Simulation summary

With SevenNet-0 (machine-learned potential), we obtain for Li₄NbTi₃ (space group Im3̄m) a largest normal-mode wavenumber at the simulation cell's Brillouin-zone center of 447.2 cm⁻¹.
Calculations on Ti₄CN (space group F222) with PBE yield a mean density of states in a window of roughly ±0.4 eV centred on EF of 0.586 states/eV per atom.
With PBEsol, we obtain for the (010) face of ordered PtIn₁.₅Al₀.₅ (space group Cmmm) (slab thickness = 12.5 Å) a mean density of states in a window of roughly ±0.2 eV centred on EF of 0.529 states/eV per atom.
With PBE, we obtain for the I_{Se} defect (next to 4 Cd) in Cd₂MgSe₃ (space group P3m1) (1 out of 12) a calculated widest DOS gap near the Fermi level EF of 0.903 eV and a calculated HOMO-LUMO energy gap ΔEHL of 0.000 eV.
Calculations on Nb₂BiTaLi₄O₁₂ (space group R3) with PBEsol yield an electron effective mass m* of 2.37 mₑ.
Calculations on the Hg_{Ga} defect (site 1 of 5) in Ga₅InN₆ (space group P3m1) (1 out of 15) with LDA (remark: doubtful: it includes the strain energy of another functional's geometry) yield a ΔE_sub of 4.50 eV.
Calculations on the (010) face of GaIn₄PAs₄ (space group Imm2) (slab thickness = 4.2 Å) with PBEsol yield an EA of 4.14 eV.
With MS2, we obtain for the (001) face of Ta₃Ge₄Si₂ (space group C2) (slab thickness = 13.4 Å) a mean density of states in a window of roughly ±0.2 eV centred on EF of 0.613 states/eV per atom.
Calculations on the (001) face of wulfenite (MoPbO₄) (slab thickness = 15.4 Å) with RPBE yield an EA of 4.22 eV.
Calculations on the (112̄0) face of Sr₂OS (space group R3̄m) (slab thickness = 3.9 Å) with PBE0@PBE yield an EA of 1.37 eV.
Calculations on a 2D slab of BiSbSeTe₂ (space group R3m) (number of layers: 1) with optB88-vdW yield a hole effective mass mh* harmonically averaged over directions of 0.569 mₑ.
Calculations on the (112̄0) face of SnPbSSe (space group R3m) (slab thickness = 8.4 Å) with PBE yield an EA of 3.52 eV.
With PBEsol, we obtain for ordered InBr₀.₅I₀.₅ (space group C2/m) a calculated Eg of 0.83 eV.
Calculations on the (001) face of B1 ScN (slab thickness = 11.2 Å) with PBEsol yield a work function φ of 3.58 eV.
Calculations on the neutral Sc_{Cd} defect in InCdScO₄ (space group R3m) (49-atom supercell, elemental reference states) with PBE (remark: doubtful: it includes the strain energy of another functional's geometry) yield a formation energy of -5.47 eV.
With PET-OMat-S (machine-learned potential), we obtain for hexagonal SnTi₃ a volume per atom of 18.0 Å³ per atom.
Calculations on a 2D slab of SnGeSSe with rev-vdW-DF2 (remark: doubtful) yield an ionization energy of 4.64 eV.
Calculations on the Sb_{Pb} defect in rock-salt PbTe (space group Fm3̄m) (12.5% Sb doping) with PBE (remark: doubtful: the moment doesn't fit the electron count, so bands are partly filled on this k-mesh) yield a net magnetic moment of the simulation cell (spin only) of 0.704 μB and a maximum local spin moment of 0.139 μB.
Calculations on NiPtFeMn (space group P4mm) with MACE-MPA-0 (machine-learned potential) yield a formation energy of -0.14 eV atom⁻¹.
With r²SCAN, we obtain for a (11-20) film of GaAlN2 (about 8 Å thick, with B for the outermost Ga) an ionization energy of 5.50 eV.
With MACE-MPA-0 (machine-learned potential), we obtain for melilite-type La₂Si₃N₄O₃ a lowest q = 0 optical phonon frequency ν_opt (minus sign if imaginary) of 74.21 cm⁻¹.
Calculations on the (010) face of ZnMnCdTe₃ (space group Imm2) (slab thickness = 6.6 Å) with PBEsol yield an EA of 4.47 eV.
With rev-vdW-DF2, we obtain for CdTeMoO₆ (space group P4̄2₁m) a volume per atom of 14.1 Å³ per atom. Measurements on CdTeMoO6 (P-421m) find a volume of 14.05 Å³/atom (diffraction).
With r²SCAN+rVV10, we obtain for a 2D slab of 3R-WS₂ (space group R3m) (4 ML) a calculated Eg of 1.13 eV. Measurements on WS2 (R3m) find an optical gap of 1.95 eV (film, 1 layer, 295 K, micro-photoluminescence peak).
Calculations on a (001)-oriented slab of YSb (thickness: approx. 9 Å) with r²SCAN yield a work function φ of 3.82 eV.
Calculations on the (100) surface of YAgTe2 (space group P-421m) (3.5 Å film) with r²SCAN yield an EA of 4.06 eV.
Calculations on Mo2WO9 (space group Cmmm) with PET-MAD-S 1.6 (machine-learned potential) yield a Debye temperature ΘD from the average sound velocity of 635.7 K.
With PBE, we obtain for Sc2TaNbO8 (space group Immm) (remark: doubtful: it includes the strain energy of another functional's geometry) a formation energy of -3.11 eV atom⁻¹.
With PET-OMat-S+D3(BJ) (machine-learned potential), we obtain for the neutral V_{In} defect in AlInPSb (space group R3m) (28-atom supercell, elemental reference states) a formation energy of 3.56 eV.
Calculations on the (001) face of theta-Al₂O₃ (slab thickness = 21.9 Å) with LDA yield a calculated Eg^dir of 2.867 eV. As measured, bulk Al2O3 (α (corundum), R-3c) has a band gap of 9.0 eV (approximate value).
Calculations on a 2D slab of Sn₂HfSe₆ (space group C2/m) (number of layers: 1) with optB88-vdW yield an EA of 5.80 eV.
Calculations on Al₂GaN₂As (space group P2₁) with MACE-MPA-0 (machine-learned potential) yield a volume per atom of 14.1 Å³ per atom.